First-principles data

HSE06 predicts that Zn8NiSc15O32 (C2/m) has a calculated E_gap of 2.41 eV. HSE06 predicts that Sc8Ni2Ru (C2/m) has a calculated E_gap of 0.00 eV. HSE06 gives Cd2ZnTe3 (Cc) a calculated E_gap of 1.76 eV. r2SCAN gives NaCuZrSe3 (Pnma) a calculated E_gap of 0.51 eV. When it is measured, the optical gap is 1.0 eV (at an unstated temperature, by diffuse reflectance, on a powder). HSE06 predicts that NaAg15Ga16Se24S8 (P1) has a calculated E_gap of 1.66 eV. an optimally tuned hybrid with spin-orbit coupling predicts that barium disulfide (BaS2) (C2/c) has a calculated E_gap of 3.75 eV. As measured, BaS2 (C2/c) has an optical gap of 2.7 eV (give or take 0.1, taken as an indirect gap, at room temperature, from a Tauc plot of transmittance, on a polycrystalline film). HSE06 predicts that Li3BiBr6 (C2) has a calculated E_gap of 4.08 eV. HSE06 gives PtGaSe (Pca21) a calculated E_gap of 0.00 eV.